triclinic Sr₇Zr₈Sb(BO₃)₁₆ [P1̄]
functional: DFT (PBEsol)
heat of formation: -2.9 eV per atom

tetragonal Ag₃Hg₂Ga₃Te₈ [P4̄]
functional: r²SCAN+rVV10
net magnetic moment μ: 0.0 μ_B/atom

Ho6Pd2In [Immm]
functional: r2SCAN meta-GGA
mean E_vac for a set of vacancies: 1.29 eV

orthorhombic LiBa₃Ru₂O₉ [Cmcm]
functional: r2SCAN meta-GGA
cell volume per atom: 14 Å³/atom
measured: LiBa3Ru2O9 (P63/mmc): volume 13.65 Å³/atom (293 K, diffraction)

monoclinic La₇ScNb₂₄O₇₂ [Cm]
functional: r2SCAN meta-GGA
theoretical density: 5.02 g/cc
energy relative to competing phases: 37 meV/atom
energy of cohesion: 6.85 eV per atom

(010) monoclinic Ba₅In₂O₂ surface [C2/m]
functional: r²SCAN+rVV10
surface formation energy: 0.5 J/m^2

orthorhombic HgZn₂Te₃ [Imm2]
functional: HSE06 hybrid DFT
calculated direct band gap: 1.38 eV
calculated fundamental gap including spin–orbit effects: 1.09 eV

monoclinic HeSc₁₈Si₅₄ [Pm], no spin
functional: r2SCAN meta-GGA
theoretical density: 3.18 g/cc
energy of cohesion: 4.74 eV per atom
electronic density of states at the Fermi level N(EF): 0.293 per eV per atom

orthorhombic La₈Ir₂₄Ga₁₅As [Cmm2]
functional: r2SCAN meta-GGA
compression modulus: 184 GPa

kotoite (Mg₃(BO₃)₂)
functional: r2SCAN meta-GGA
single-particle level of the hole polaron measured from the VBM: 2.35 eV
self-trapping energy of the hole polaron: 0.85 eV

tetragonal Fe₄AlSi₃ [P4/mmm], zinc at an interstitial site
functional: r2SCAN meta-GGA
remark: with one Fe atom pushed out of its site, with the framework broken
binding energy of a single interstitial Zn atom: -7.51 eV

layered perovskite Ca₃Ti₂O₇
functional: r2SCAN meta-GGA
heat of formation: -3.4 eV per atom
measured: formation enthalpy -3950.5 kJ/mol, or -3.412 eV/atom (298 K)

tetragonal LiAgGa₂ [P4/mmm]
functional: r²SCAN+rVV10
compression modulus: 69 GPa

V3MoO6 [R3], neutral Mo vacancy
functional: r2SCAN meta-GGA
change in net magnetic moment per vacancy: 2.64 Bohr magnetons

orthorhombic Ca₂Ir₃Al₉ [Cmcm]
functional: r2SCAN meta-GGA
rigidity modulus: 72 GPa
Young modulus: 180 GPa

monoclinic RbO₃ [P2₁]
functional: HSE06 hybrid DFT
calculated direct band gap: 3.65 eV
calculated fundamental gap including spin–orbit effects: 3.03 eV

orthorhombic Pd₆Ag₅Sb [Immm]
functional: r2SCAN meta-GGA
heat of formation: -0.2 eV per atom

PbCu3O6 [Cmmm]
functional: r2SCAN meta-GGA
net magnetic moment μ: 0.0 μ_B/atom

Mn2FeReO6 [P21/c]
functional: r²SCAN+U
net magnetic moment μ: 0.0 μ_B/atom
measured: saturation moment per atom 0.5 μB (magnetisation)

Sr4Zn3Ga [Pmm2], (001) surface
functional: r2SCAN meta-GGA
surface formation energy: 0.4 J/m^2

monoclinic Ba(VO)₂(PO₄)₂ [Cc]
functional: r²SCAN+U
remark: the magnetic order is undecided
net magnetic moment μ: 0.0 μ_B/atom

(001) tetragonal LuYRh₈B₈ surface [P4̄m2]
functional: r2SCAN meta-GGA
remark: on (001), nearest to Rh and Y
r2SCAN energy of CH₄ fragments coadsorbed on neighboring sites: 0.38 eV

cubic SrMg [Pm3̄m]
functional: r2SCAN meta-GGA
rigidity modulus: 12 GPa
Young modulus: 31 GPa

LaRh4Bi12 [Im-3]
functional: r²SCAN+rVV10
rigidity modulus: 32 GPa
Young modulus: 84 GPa

trigonal SrFeIrO₆ [P312]
functional: HSE06 hybrid DFT
remark: the magnetic order is undecided
largest atomic magnetic moment: 2.61 Bohr magnetons
net magnetization: 0.00 T
min(E_non-FM) − EFM: -1 meV per magnetic atom

monoclinic La₂N₂S [C2/c]
functional: r2SCAN meta-GGA
theoretical density: 5.86 g/cc
energy relative to competing phases: -45 meV/atom
energy of cohesion: 5.87 eV per atom

monoclinic ZrW₂O₈ [C2/m]
functional: optB86b-vdW
net magnetic moment μ: 0.0 μ_B/atom

hexagonal TiCo₆Ge₆ [P6/mmm]
functional: r2SCAN meta-GGA
theoretical density: 8.50 g/cc
energy relative to competing phases: 76 meV/atom
energy of cohesion: 4.48 eV per atom
electronic density of states at the Fermi level N(EF): 0.40 per eV per atom

orthorhombic BaSbF₅ [Pbcm]
functional: HSE06 hybrid DFT
calculated direct band gap: 6.22 eV

(221) cubic VTc surface [Pm3̄m]
functional: r2SCAN meta-GGA
surface formation energy: 3.5 J/m^2

orthorhombic ZnZrN₂ [Pna2₁]
functional: r²SCAN+rVV10
theoretical density: 5.71 g/cc
energy relative to competing phases: 74 meV/atom
energy of cohesion: 5.42 eV per atom

orthorhombic K₂Ag₂GeS₄ [Fddd]
functional: r2SCAN meta-GGA
cell volume per atom: 25 Å³/atom
measured: K2Ag2GeS4 (C2/c): volume 24.66 Å³/atom (diffraction)